Computed values

[DFT-PBE] gray antimony (Sb), under uniaxial strain of +1% in the [11-20] direction: E_strain = 0.619 meV atom⁻¹, uniaxial stress σ (positive in tension) = 0.607 GPa
[rev-vdW-DF2] delta1-molybdenum mononitride: volume = 10.1 Å^3/atom; vs measured: MoN (P63mc): volume 10.01 Å³/atom (diffraction)
[GLLB-SC] NbCl2Br2 [Cm], at 3 GPa: computed minimum vertical band gap = 1.673 eV
[SCAN] orthorhombic indium oxide [Pnma] (remark: doubtful: it includes the strain energy of another functional's geometry): heat of formation = -1.65 eV/atom; vs measured: In2O3 (Ia-3): formation enthalpy -925.8 kJ/mol (298 K, Kubaschewski thermochemical tables)
[DFT-PBEsol] tetragonal Cs2SnGeBr6 [P4/mmm], [100], [001] shear strain component = +1.5%: E_strain = 0.158 meV atom⁻¹, shearing stress = 0.095 GPa
[DFT-PBE] orthorhombic CdZn11 [Pmm2], (100) biaxial strain, ε = +0.5%: volume = 15.8 Å^3/atom
[DFT-PBE] monoclinic MnZnSb2O7 [C2]: a = 6.383 Å, cell length b = 9.667 Å, lattice constant c = 5.371 Å, calculated density = 4.792 g/cc, mean nearest-neighbour (NN) spacing = 1.960 Å, cell angle beta (conventional cell) = 95.65 deg
[SevenNet-0+D3(BJ) (machine-learned potential)] trigonal In5BN4P2 [P3m1]: volume = 16.6 Å^3/atom
[RPBE] tetragonal Al3In [I4/mmm], (001) biaxial strain, ε = -1%: DOS within ~0.2 eV of EF = 0.460 states/eV per atom, Fermi velocity averaged over the Fermi surface = 14.14 10⁵ m/s
[DFT (LDA)] trigonal Co3Ni4Al4 [P3m1]: volume = 11.4 Å^3/atom
[GFN1-xTB (tight binding)] Mo3ReS8, sheet, -1% in-plane biaxial strain: DOS within ~0.2 eV of EF = 0.309 states/eV per atom, E_strain = 2.121 meV atom⁻¹, mean in-plane stress (σxx + σyy)/2 (negative in compression) = -1.057 N/m
[WC] T′-La2PdO4 [I4/mmm]: volume = 14.5 Å^3/atom; vs measured: volume 14.82 Å³/atom (diffraction)
[DFT-PBEsol] cubic K2TaBiO6 [Fm-3m]: electron effective mass m* = 0.26 m₀
[DFT-r2SCAN] Zr2AlC MAX phase [P6_3/mmc], external pressure of 3 GPa: DOS within ~0.2 eV of EF = 0.318 states/eV per atom
[DFT-r2SCAN] triclinic Mn8CoNiO10 [P1]: magnetization M = 0.25 μ_B/atom
[DFT-r2SCAN] cubic Cr4GaSe8 [F-43m]: largest atomic spin magnetic moment = 2.297 μ_B
[SevenNet-l3i5 (machine-learned potential)] rhombohedral PtIrCu2 [R3m]: heat of formation = 0.02 eV/atom
[PW91] cinnabar-type mercury telluride, external pressure of 2 GPa: frequency of the lowest Γ-point optical mode (negative values denote imaginary frequencies) = 30.26 cm-1
[DFT-HSE06] In2SbCl, sheet (remark: doubtful): E_vac − E_VBM = 5.19 eV
[DFT-PBEsol] orthorhombic niobium pentoxide [Pmmn]: a = 3.817 Å, cell length b = 12.89 Å, lattice constant c = 3.944 Å, calculated density = 4.547 g/cc, mean nearest-neighbour (NN) spacing = 1.862 Å, d_min(O–first shell) = 1.791 Å; vs measured: Nb2O5 (phase not stated): density 4.7 g/cm³
[DFT (LDA)] rhombohedral SnGeBi2Te5 [R3m] (remark: doubtful: the gap is so narrow that the bands may be inverted): hole eff. mass (directional harmonic avg.) = 0.266 m₀
[revTPSS] hexagonal YSb2 [P6/mmm]: volume = 26.3 Å^3/atom
[DFT-r2SCAN] trigonal InGa5P3As3 [P3m1]: hole eff. mass (directional harmonic avg.) = 0.180 m₀
[PET-OMAD-S (machine-learned potential)] tetragonal TaRu2Al [P4/mmm]: volume = 14.3 Å^3/atom
[HSE06@PBE] TaO2F [P42/mmc], +3% biaxial strain in the (001) plane, other dimensions held: computed bandgap energy = 3.72 eV; vs measured: unstrained TaO2F (Pm-3m): optical gap 4.1 eV (powder, diffuse reflectance)
[AM05] tetragonal MgGaAlSe4 [I-4], external pressure of 4 GPa: volume = 23.1 Å^3/atom
[DFT-PBEsol] L12 TiCo3 [Pm-3m], -1% biaxial strain in the (110) plane: computed bandgap energy = 0.00 eV
[optB86b-vdW] La7Pd3 [P63mc]: DOS within ~0.4 eV of EF = 1.253 states/eV per atom
[DFT (LDA)] platinum: incompressibility = 303 GPa; vs measured: bulk modulus 274.1 GPa (single crystal, 300 K, inelastic X-ray scattering)
[PBE0@PBE] Sn2ZrPtS4Se4, sheet, +0.75% in-plane uniaxial strain perpendicular to the shortest lattice vector: computed minimum vertical band gap = 1.861 eV
[LDA (VWN)] zinc-blende SiGe: computed minimum vertical band gap = 1.177 eV
[DFT-r2SCAN] Sn3Si [P63mc]: frequency of the lowest Γ-point optical mode (negative values denote imaginary frequencies) = 31.06 cm-1